SrTiN2 (P4/nmm), at 10 GPa by HSE → computed E_g 1.8 eV [experiment: SrTiN2 (P4/nmm) at ambient pressure: band gap = 1.63 eV (polycrystal, optical absorption edge)]